DFT results

formula, symmetry, system, functional, result, lab value
Rb2CdF4, I4/mmm, -, DFT-r2SCAN, electron DOS mass 0.52 m_0; electron effective mass in the lightest direction 0.51 m_0; largest principal value of the conduction-band effective mass tensor 0.57 m_0; vertical energy gap from the conduction band edge to the next band up 3.31 eV; DOS effective mass md* for holes 3.65 m_0; hole effective mass in the lightest direction 1.09 m_0, -
NaLi2Au, Fm-3m, -, DFT (LDA), net spin moment 0.0 μB per atom, -
Sr2IrTaO6, C2/m, Na atom occupying a Sr lattice site (Na_Sr), "the study of a defect (r²SCAN, against HSE06's band edges)", "formation energy of the defect with the Fermi level at mid-gap, under growth conditions that favour it -0.61 eV", -
CsZr2AsTe2, P-3m1, face: (0 0 1), "a learned potential, on slabs that it relaxed and DFT didn't", "weighted surface energy ⟨γ⟩ from the Wulff construction (slabs optimised with an ML potential, not with DFT) 0.48 J/m²; surface area share of the dominant form in the equilibrium morphology (slabs relaxed by ML potential, not DFT) 76 %; flatness of the Wulff construction from slabs optimized with a machine-learned interatomic potential and not with DFT 1.21; elongation of the equilibrium crystal shape from slabs relaxed with a machine-learned potential rather than DFT 1; sphericity Ψ of the Wulff construction from slabs optimized with a machine-learned interatomic potential and not with DFT 0.85; Wulff area fraction of {001} from slabs relaxed with a machine-learned potential and not with DFT 20 %", -
Os3Pt-covered Os(0001) at P = 100 Pa and T = 400 °C, -, -, RPBE, minimum exchange energy with the second layer 1.27 eV; forward barrier of the O + H step 1.70 eV; forward activation energy of the OH + H step 0.94 eV, -
"Si: the Si(001) surface with 1 B and 4 Cl added, structure 56fa09", -, -, DFT-r2SCAN, E_rel (start = 0) -0.96 eV, -
CuAlSiTe4, I-4, -, r²SCAN+rVV10, calculated density 5.13 g/cm^3; E_compound − E_competing phases 5 meV atom⁻¹; crystal binding energy relative to isolated atoms 3.50 eV/atom, CuAlSiTe4 (tetragonal): density = 4.86 g/cm³ (calculated from X-ray cell)
K2MoO4, Pna21, -, DFT-r2SCAN, calculated density 3.03 g/cm^3; E_compound − E_competing phases 12 meV atom⁻¹; crystal binding energy relative to isolated atoms 4.94 eV/atom, "K2MoO4 (monoclinic, C2/m): density = 3.105 g/cm³ (X-ray powder diffraction)"
L10 PtZn, P4/mmm, -, DFT-PBE, net spin moment 0.0 μB per atom, -
NbRhSb, Pnma, -, r²SCAN+rVV10, volume 18 Å³/atom, -
TlSrLuO4, Pnma, -, r²SCAN+rVV10, net spin moment 0.0 μB per atom, -
MgInAlO4, P2/m, -, r²SCAN+rVV10, net spin moment 0.0 μB per atom, -
4H-SiC with aluminum doping of 10^19.5 cm⁻³ for a growth temperature of 1600 °C and an anion share of 0.7, -, -, our DFT code (r²SCAN), log₁₀ of the free-hole density nh in cm⁻³ 18.75; decimal logarithm of the compensation charge density in cm⁻³ 14; base-10 logarithm of the equilibrium solubility in cm⁻³ 20.01; chemical potential excess over saturation -0.367 eV, -
LuOs3B2, P6/mmm, (10-10) surface, "PET-MAD (on structures that it relaxed, not DFT)", "dissociative adsorption barrier of gas-phase N2 (MLIP, on MLIP-relaxed structures) 0.00 eV; ΔE‡(N2* dissociation, MLIP//MLIP) 0.88 eV", -
Al20Ga22In6N48 doped with carbon, -, -, "VASP (PBEsol, Makov-Payne)", depth of the thermodynamic transition level ε(+/−) -0.528 eV; effective correlation energy U 1.12 eV, -
rock-salt LaSe, Fm-3m, -, DFT-r2SCAN, net spin moment 0.0 μB per atom, -
AuCu3-type ThSn3, -, -, DFT-PBE, net spin moment 0.0 μB per atom, -
Mg3Rh8Tl4Sn3, I4/mmm, -, DFT-r2SCAN, ΔHf -0.4 eV/atom, -
Pb3Ta4O13, R3m, -, DFT-r2SCAN, calculated lowest direct bandgap 3.55 eV, -
SnSe doped to 10^17.5 cm⁻³ with sodium and grown at 700 °C in 10^0 bar of hydrogen with the anion chemical potential a fraction 1 of the way from the anion-poor to the anion-rich limit, -, -, VASP (PBEsol with hybrid band edges), log₁₀ of the free-hole density nh in cm⁻³ 19.75; decimal logarithm of the compensation charge density in cm⁻³ 16.07; chemical potential excess over saturation -0.752 eV, -
K2CdGeO4, I-4, -, "an optimally tuned hybrid (PBE-based, with a spin-orbit correction)", min. direct gap minus Eg (optimally tuned hybrid DFT) 0.00 eV, -
CrB-type ZrAl, Cmcm, -, DFT (LDA), ΔHf -0.5 eV/atom, "formation enthalpy = -106 kJ/mol, or -0.5493 eV/atom (Knudsen effusion)"
TlCuBrCl2, I4/mcm, -, r²SCAN+rVV10, calculated density 5.81 g/cm^3; E_compound − E_competing phases 6 meV atom⁻¹; crystal binding energy relative to isolated atoms 2.98 eV/atom; electronic density of states at the Fermi level N(EF) 0.19 per eV per atom, -
Ba4Pd11Cd2, R-3m, -, DFT-r2SCAN, calculated density 8.74 g/cm^3; E_compound − E_competing phases 77 meV atom⁻¹; crystal binding energy relative to isolated atoms 3.76 eV/atom; electronic density of states at the Fermi level N(EF) 0.32 per eV per atom, -
Y2Hf2O5Se2, I4/mmm, -, DFT-r2SCAN, net spin moment 0.0 μB per atom, -
CaZn25S26, R3, -, DFT-r2SCAN, net spin moment 0.0 μB per atom, -
As4XeKrO6, P1, -, vdW-DF3-opt2, calculated density 3.69 g/cm^3; E_compound − E_competing phases 16 meV atom⁻¹, -
In6WO12, R-3, -, DD-r²SCANH with spin-orbit coupling, "bandgap difference (lowest direct − fundamental, DD-r2SCANH) 0.00 eV", -
Al4CO4, Cmc21, -, DFT-HSE06, calculated band gap Eg 4.7 eV, -
Mg2ZnO3, P-3m1, -, DFT-r2SCAN, volume 9 Å³/atom, -
"GaAs:Zn (N_Zn = 10^18.5 cm⁻³, T_growth = 1000 °C, anion share = 0)", -, -, VASP (PBEsol with hybrid band edges), log₁₀ of the free-hole density nh in cm⁻³ 18.50; acceptor energy level 0.0223 eV; decimal logarithm of the compensation charge density in cm⁻³ 14.89; chemical potential excess over saturation -0.574 eV, -
"InP/GaIn3As4 (cation first, ε = +0% in GaIn3As4)", -, -, DFT-PBEsol, unsigned barrier strain 1.74 %, -